DFT results

When ZnAs$_2$F$_{12}$ (P-1, triclinic) (at a pressure of 6 GPa) is calculated with rev-vdW-DF2, the V/N is 10.9 A^3/atom.
We ran r²SCAN on R-niobium(V) oxide and found that its V/N is 14.0 A^3/atom. When it is measured, the volume is 14.64 Å³/atom (diffraction).
We ran HSE06 on Mg$_2$Sc$_6$O (Fm-3m, cubic) and found that its V/N is 21.0 A^3/atom.
We ran PBEsol on VTi$_2$Si$_2$C$_5$ (P3m1, trigonal) ((11-20) in-plane biaxial strain of -1.5%) and found that its V/N is 11.3 A^3/atom.